Computed values

1. Zr2PdAl2 in P4/mbm, no. 127: N12 V/N 18.3 A^3/atom
2. ordered MgSe0.5Te0.5 in P3m1, no. 156: vdW-DF3-opt2 V/N 29.9 A^3/atom
3. Sn3S5Se in R3: rVV10 V/N 24.2 A^3/atom
4. Pt2Ni4Al3Ge3 in I4/mmm: SevenNet-l3i5 (machine-learned potential) (remark: doubtful: it relaxed to a cell whose proportions differ from the given one's by over 8%) V/N 13.3 A^3/atom
5. TaPd in P4/nmm: DFT (LDA) V/N 15.7 A^3/atom
6. WO3 in P-421m, no. 113: SG4 V/N 14.0 A^3/atom [expt.: WO3 (P21/c): volume 13.24 Å³/atom (diffraction)]
7. GeC in P-6m2, no. 187, (0001) biaxial strain, ε = -2%: DFT-r2SCAN V/N 11.7 A^3/atom
8. YAu2Si2 in I4/mmm: DFT-r2SCAN V/N 18.4 A^3/atom
9. CaZn2N2 in P-3m1: DFT-PBEsol V/N 12.1 A^3/atom
10. RbNa4CuO2Se in P4/mmm: DFT-HSE06 V/N 22.0 A^3/atom
11. ScNi4Cu in F-43m, no. 216: r²SCAN+rVV10 V/N 12.1 A^3/atom
12. YScCu2 in Fm-3m: DFT-r2SCAN V/N 18.9 A^3/atom
13. Zr3NiO in Cmcm, no. 63, (001) biaxial strain, ε = -1%: DFT-r2SCAN V/N 15.8 A^3/atom
14. SiH3Br in Cmc21, no. 36, 2 GPa: DFT (LDA) V/N 13.1 A^3/atom
15. ZrTiAg in I4mm, no. 107, uniaxial strain ∥ [100]: -2%: TM V/N 18.7 A^3/atom
16. MgWF6 in Fm-3m, no. 225: PET-MAD-S 1.6 (machine-learned potential) V/N 15.3 A^3/atom
17. ZrAlB4 in Pmma, 2 + 2 superlattice: HISS V/N 9.2 A^3/atom
18. MoRh in P4/mmm: PET-OMAD-S (machine-learned potential) V/N 14.2 A^3/atom
19. MgAgSb in F-43m: r²SCAN-L V/N 23.2 A^3/atom [expt.: MgAgSb (I-4c2): volume 22.27 Å³/atom (diffraction)]
20. Sn2SiC in Cm, no. 8: GAM V/N 22.4 A^3/atom
21. In5GaN6 in P2/m: DFT-PBEsol V/N 12.1 A^3/atom
22. A15 V3Au in Pm-3n, +0.8% biaxial strain in the (110) plane: DFT-HSE06 V/N 14.2 A^3/atom [expt.: unstrained V3Au (Pm-3m): volume 15.57 Å³/atom (diffraction)]
23. CaCd2Zn2Te5 in R3m, +1.5% uniaxial strain along [0001]: DFT-r2SCAN V/N 34.2 A^3/atom
24. Ba3ZnO4 in Cmmm, no. 65: PBEsol+U V/N 18.7 A^3/atom